Simulation summary

PBEsol predicts that Hf substituting for Y (next to 6 S) in Y3SeS2 in P-3m1 (1 in 12) has a density of states within about 0.4 eV of the Fermi level of 0.477 states/eV per atom.

SCAN predicts that a (110)-oriented surface of SrCaSn in F-43m (10.9 Å film) (remark: doubtful: it includes the strain energy of another functional's geometry) has a surface energy of 0.62 J/m².

WC gives ZrTaCo3Ni in R3m (remark: doubtful: it includes the strain energy of another functional's geometry) an energy of mixing from ZrTaCo4 and ZrTaNi4 in the F-43m structure of 2.430 meV/atom.

HSE06 predicts that Zr2TaVNb12 in Imm2 (remark: doubtful: it includes the strain energy of another functional's geometry) has an energy of formation of 0.09 eV per atom.

r2SCAN+rVV10 gives Li2MnF5 in P-1 a largest spin moment on one atom of 3.410 μB.

HSE06 gives Bi_Mg⁰ in Mg4Bi3 in I-43d (28-atom cell, Bi-rich) (remark: doubtful: it includes the strain energy of another functional's geometry) a defect formation energy of 0.30 eV.

r²SCAN predicts that CdHg2C3N6 in C2/m (remark: doubtful) has a hole mass (harmonic mean over directions) of 0.750 m_e.

r2SCAN+SOC predicts that TiAgAl2 in I-4m2 has an energy of formation of -0.16 eV per atom.

HSE06 gives the (100) surface of MnAuO3 in P21/m (4.4 Å film) (remark: not the ground state) an ionization potential of 7.82 eV.

PBEsol predicts that N_O (site 1 of 6) in La3LuO6 in Pm (1 in 18) (remark: doubtful: it relaxed to a cell whose proportions differ from the given one's by over 8%) has a net spin moment of the cell of 1 μB and a largest spin moment on one atom of 0.631 μB.

r²SCAN gives P_Te in CuCo2Te4 in I4_1/amd (1 in 16) a density of states within about 0.4 eV of the Fermi level of 0.359 states/eV per atom.

HISS gives a (010)-oriented surface of NiGeP3 in Cc (10.6 Å film) a calculated band gap of 0.00 eV.

LDA predicts that a (001)-oriented surface of TiPt2Zn2 in C2/m (13.3 Å film) has a density of states within about 0.2 eV of the Fermi level of 0.414 states/eV per atom.

HSE06 predicts that AuSn4Sb5 in Fmmm has a volume of 27.4 Å³ per atom.

r2SCAN+D3(BJ) predicts that As_Ge in CaMgGe in P4/nmm (1 in 8) has a substitution energy of -0.60 eV.

PBEsol gives V_Au⁰ (site 3 of 5) in Au12AgZn3 in P4/mmm (32-atom cell, from the pure elements) a defect formation energy of 0.60 eV.

HSE06 predicts that a (100)-oriented surface of In5P2As3 in C2 (19.0 Å film) has a calculated smallest direct gap of 1.358 eV. Experiment gives In5P2As3 (alloy, F-43m) a band gap of 0.79 eV (film, 77 K, photoluminescence).

HSE06 gives Ca_Na in Na2HgSe2 in I4/mmm (1 in 10) a calculated widest gap near the Fermi level of 1.185 eV and a calculated gap between filled and empty levels of 0.000 eV.

BEEF-vdW gives the (001) surface of Sr8Ca in I4/mmm (11.8 Å film) a density of states within about 0.2 eV of the Fermi level of 1.340 states/eV per atom.

optB88-vdW gives Na_Ti in B11 TiAu in P4/nmm (25% Na) a density of states within about 0.4 eV of the Fermi level of 1.112 states/eV per atom.

r²SCAN gives a (110)-oriented surface of Au5AgZn4 in P4/mmm (6.4 Å film) a surface energy of 0.92 J/m².

PBEsol predicts that Cu_i⁰ in GdTlS2 in R-3m (28-atom cell) has a net spin moment of the cell of 48 μB and a largest spin moment on one atom of 6.861 μB.

PBEsol gives V_Sn⁰ (site 3 of 3) in Ba2Ir3AgSn4 in P-4m2 (30-atom cell, from the pure elements) a defect formation energy of 1.77 eV.

r2SCAN+rVV10 gives IrPt3Ni3 in R-3 (remark: doubtful: it includes the strain energy of another functional's geometry) an energy of formation of -0.01 eV per atom.

r2SCAN+D3(BJ)-ATM gives the (001) surface of Ca2Pd6Ga in C2/m (5.9 Å film) a surface energy of 1.18 J/m².

WC predicts that Cd_Cu in CuCrO2 in Cmcm (1 in 8) (remark: doubtful) has a net spin moment of the cell of 0.011 μB and a largest spin moment on one atom of 2.624 μB.

HSE12 predicts that V_Pt⁰ in La2Ir2Pt2P3 in I-4m2 (36-atom cell) has a density of states within about 0.4 eV of the Fermi level of 0.221 states/eV per atom.

HSE06 predicts that Sn_Cd in zinc blende CdSe (1 in 16) has a substitution energy of 1.56 eV.

HSE06 predicts that V_Cs⁰ in CsFe2S3 in C2/m (24-atom cell) (remark: doubtful: the run may have ended in a false, metastable or unconverged electronic or spin state) has a calculated widest gap near the Fermi level of 2.126 eV, a calculated gap between filled and empty levels of 0.000 eV and a net spin moment of the cell of 0.000 μB.

vdW-DF2 predicts that SrMg4La in F-43m has a density of states within about 0.4 eV of the Fermi level of 0.867 states/eV per atom.

optB88-vdW predicts that the (100) surface of KFeAgF6 in C2 (11.8 Å film) has a net moment of 0.44 μB per atom.

r²SCAN predicts that a (001)-oriented surface of YNiIn2 in Cmcm (7.3 Å film) has a density of states within about 0.2 eV of the Fermi level of 0.807 states/eV per atom.